Crystal; Symmetry; System; measured; Theory; Remark; Result
rhombohedral BaBiO3; -; -; volume = 16.52 Å³/atom (diffraction); PET-OMAD-S (machine-learned potential); -; average volume per atom 16.4 Å^3/atom
ordered Cd0.2Mg0.8S0.8Se0.2; I-4m2; (110)-plane biaxial strain: -1.5%; -; optB86b-vdW; -; theoretical Eg 2.52 eV
ordered AgInSe0.5S1.5; C2; -; -; HSE; -; average nearest-neighbor distance around In (CN = 4) 2.508 angstrom
TaRhNi2; P4/mmm; -; -; GGA-PBEsol; without LO-TO splitting; highest-frequency Γ mode without LO–TO splitting 257 1/cm
Zr6PtSb2; P-62m; +2.4% biaxial strain in the (11-20) plane; -; SevenNet-l3i5 (machine-learned potential); -; "strain-induced change in total energy 8.397 meV/atom; avg. in-plane stress (+ = tension) 2.452 GPa"
ordered YMn2Sn0.5Si1.5; Amm2; -; -; GGA-PBEsol; -; "density of states within about 0.4 eV of the Fermi energy 0.646 states/eV per atom; spin polarization P close to the Fermi level -12.29 %; isotropic shear modulus μ (Hill approximation) 58.90 GPa; Young's modulus (Voigt–Reuss–Hill average) 153.0 GPa; maximum phonon frequency at Γ (simulation cell) 415.4 1/cm; max. atomic spin moment ms 1.868 Bohr magnetons"
Hf4AgGaN2; P-6m2; -; -; GGA-PBEsol; without LO-TO splitting; highest-frequency Γ mode without LO–TO splitting 542 1/cm
B6O; R-3m; at 2 GPa; -; optPBE-vdW; -; theoretical Eg 2.04 eV
Hf2CN4; P-3m1; -2% uniaxial strain along [0001]; -; PET-OMat-S (machine-learned potential); -; average volume per atom 12.3 Å^3/atom
RbBeCl3; Cmc2_1; ε = +2.4% along [001], all other strain components zero; -; HISS; -; theoretical Eg 7.34 eV
Hg2PCl2; C2/m; -; -; r²SCAN; without LO-TO splitting; highest-frequency Γ mode without LO–TO splitting 466 1/cm
Nb3Pd2; I4/mmm; +1.5% biaxial strain in the (001) plane; -; optB88-vdW; -; density of states within about 0.2 eV of the Fermi energy 0.825 states/eV per atom